Computed values

LaLuO3 (space group P2_1/m) / HSE06@PBE / computed smallest direct gap 6.024 eV; vs experiment: LaLuO3 (Pnma): optical gap 5.6 eV (at an unstated temperature, on a single crystal)
AuCuSb (space group Pmm2) / PW91 / computed band gap 0.00 eV
TiTa2Nb3N6 (space group P3m1), (0001)-plane biaxial strain: +0.8% / PBEsol / volume 10.6 Å³/atom
WAl5 (space group P6322), +0.8% uniaxial strain along [0001] / LDA / volume 15.0 Å³/atom
Ge3Si (space group P63mc), -2.4% biaxial strain in the (0001) plane, other dimensions held / Tersoff (force field) (remark: without LO-TO splitting) / highest zone-center phonon frequency 458 cm-1
NaBeSb (space group P6_3/mmc), (0001)-plane biaxial strain: -1.6% / HSE06@PBE / computed band gap 1.36 eV
Fe2Au3Ni3 (space group Pmmm) / PET-OMat-S (machine-learned potential) / formation energy 0.10 eV/atom
BaSr2O3 (space group P-3m1), 33% unlike-species pairs, P3m1 ordering / PBEsol / volume 18.1 Å³/atom
wurtzite InSb / r2SCAN+rVV10 / bulk modulus 45 GPa; vs experiment: InSb (zincblende, F-43m): bulk modulus 47 GPa
Mo2CuAl5 (space group P4/mmm) / EAM (force field) / volume 16.4 Å³/atom
8H-SiC (space group P63mc), started as P63mc (form 1) / Tersoff (force field) / volume 10.1 Å³/atom; vs experiment: volume 10.34 Å³/atom (8-layer polytype, diffraction)
LaCrGe3 (space group P6_3/mmc), ferromagnetic / LDA (VWN) / net magnetic moment 0.25 μB/atom; vs experiment: LaCrGe3 (hexagonal, P63/mmc): saturation moment per atom 0.25 μB
Sc2InGa2N5 (space group R-3m) / PBE / volume 11.1 Å³/atom
B2 RuHf / r2SCAN / volume 16.8 Å³/atom; vs experiment: volume 16.90 Å³/atom (diffraction)
InNa3S2 (space group Pmmm) / r2SCAN (remark: without LO-TO splitting) / highest zone-center phonon frequency 337 cm-1
IrPtSi2 (space group Pmn21) / PBE / density of states at the Fermi level 0.131 states/eV per atom